Calculated properties

compound & space group & case & functional & remark & result & measured \\
\hline
Tl2PBi & I-42d & - & optB88-vdW & doubtful: it includes the strain energy of another functional's geometry & formation energy 0.3 eV per atom & - \\
KCuTe & P-6m2 & - & r²SCAN & - & volume 29 Å³ per atom & KCuTe (P63/mmc): volume 28.57 Å³/atom (diffraction) \\
CaScZn4 & Pmmm & -2% biaxial strain in the (001) plane & r²SCAN & - & lowest optical phonon at the zone centre (negative if imaginary) 97.99 cm⁻¹ & - \\
Co4Zn & I4/m & external pressure of 16 GPa & r²SCAN+SOC & - & density of states within about 0.2 eV of the Fermi level 0.703 states/eV per atom; largest spin moment on one atom 1.742 μB; largest orbital moment on one atom, in size 0.067 μB & - \\
NiZn8 & I4/mmm & at the lattice parameters of NiAg8 & GGA-PBEsol & - & lowest optical phonon at the zone centre (negative if imaginary) 33.68 cm⁻¹ & - \\
MgHg2ZnTe4 & R3m & - & HSE & - & computed band gap 0.9 eV & - \\
HfPtS2Se2 & Cm & at the lattice parameters of TiPtS2Se2 & rev-vdW-DF2 & - & mean distance to the nearest neighbour 2.463 Å; mean distance from the Hf site to its 6 nearest neighbours 2.579 Å & - \\
Cu4MnSe4 & I-42m & at 4 GPa & HSE & - & density of states within about 0.2 eV of the Fermi level 0.329 states/eV per atom; spin polarisation near the Fermi level 58.06 %; largest spin moment on one atom 4.117 μB & - \\
Ti2RuRh & Fm-3m & - & LDA & - & volume 14 Å³ per atom & - \\
W3Fe5 & P4/mmm & external pressure of 4.5 GPa & LDA (VWN) & - & density of states within about 0.2 eV of the Fermi level 0.884 states/eV per atom; spin polarisation near the Fermi level 2.34 %; largest spin moment on one atom 1.954 μB & - \\
Re4S4Te3Se & R3m & under biaxial strain of -0.5% in the (0001) plane & LDA & - & volume 20 Å³ per atom & - \\
RuPSe & P2_1/c & - & vdW-DF3-opt1 & - & computed smallest direct gap 0.850 eV & - \\